We ran r²SCAN on Co3In [#194] and found that its largest atomic magnetic moment is 2.11 μB, its magnetization is 1.09 T, its modulus of the electron spin polarization P(EF) is 27 % and its energetic preference for ferromagnetism over the lowest-lying alternative ordering is 41 meV per magnetic atom.
When Y2Ti3B2 [P2/m] is calculated with r²SCAN (remark: the magnetic order is undecided), the largest atomic magnetic moment is 0.87 μB, the magnetization is 0.18 T and the modulus of the electron spin polarization P(EF) is 1 %.
We ran r²SCAN on Co3NiSn2 [#143] (remark: the magnetic order is undecided) and found that its largest atomic magnetic moment is 1.97 μB, its magnetization is 0.69 T, its modulus of the electron spin polarization P(EF) is 49 % and its energetic preference for ferromagnetism over the lowest-lying alternative ordering is 0.0 meV per magnetic atom.
We ran r²SCAN on Ru2IrO5 [#31] (remark: the magnetic order is undecided) and found that its largest atomic magnetic moment is 0.24 μB, its magnetization is 0.07 T, its modulus of the electron spin polarization P(EF) is 28 % and its energetic preference for ferromagnetism over the lowest-lying alternative ordering is 0.0 meV per magnetic atom.
Experiment gives FeCoRuSi (F-43m) a saturation moment per atom of 1.2 μB (5 K, isothermal magnetisation). We ran r2SCAN+rVV10 on LiMgPdSn-type FeCoRuSi and found that its largest atomic magnetic moment is 3.13 μB, its magnetization is 1.23 T, its modulus of the electron spin polarization P(EF) is 89 % and its energetic preference for ferromagnetism over the lowest-lying alternative ordering is 195 meV per magnetic atom.
When NbWMn4AlSi [#160] is calculated with r2SCAN+rVV10, the largest atomic magnetic moment is 1.28 μB, the magnetization is 0.23 T, the modulus of the electron spin polarization P(EF) is 99 % and the energetic preference for ferromagnetism over the lowest-lying alternative ordering is 11 meV per magnetic atom.
When IrMoO6 [#148] is calculated with r2SCAN+U, the largest atomic magnetic moment is 0.57 μB, the magnetization is 0.00 T, the modulus of the electron spin polarization P(EF) is 0.00 % and the energetic preference for ferromagnetism over the lowest-lying alternative ordering is -59 meV per magnetic atom.
Measurements on MnBr2 (trigonal, P-3m1) find an ordered moment of 5 μB (for Mn, 1.35 K). When manganous bromide [#147] is calculated with r2SCANh, the largest atomic magnetic moment is 4.55 μB, the magnetization is 0.52 T and the energetic preference for ferromagnetism over the lowest-lying alternative ordering is -15 meV per magnetic atom.